Computed values

In experiments on NbN (Fm-3m) at ambient pressure, the shear modulus is 165 GPa (Voigt average of elastic constants measured by neutron scattering), the C11 is 608 GPa (295 K, neutron scattering), the C12 is 134 GPa (295 K, neutron scattering), the C44 is 117 GPa (295 K, neutron scattering) and the Poisson's ratio is 0.26 (sound velocity). In experiments on NbN (cubic, Fm-3m) at ambient pressure, the Young's modulus is 360 GPa (298 K). PET-OMAD-S (machine-learned potential) gives cubic NbN (at a pressure of 9 GPa) a VRH shear modulus G of 157.0 GPa, a modulus of elasticity (Hill average) of 410.6 GPa, a C11 of 740.6 GPa, a C12 of 162.8 GPa, a C44 of 101.8 GPa and a Poisson's ratio (Voigt–Reuss–Hill average) of 0.307.

PBEsol gives ordered In$_{0.75}$Al$_{0.25}$N (P3m1) a VRH shear modulus G of 61.24 GPa, a modulus of elasticity (Hill average) of 161.4 GPa, a C11 of 229.3 GPa, a C12 of 107.0 GPa and a C13 of 95.74 GPa.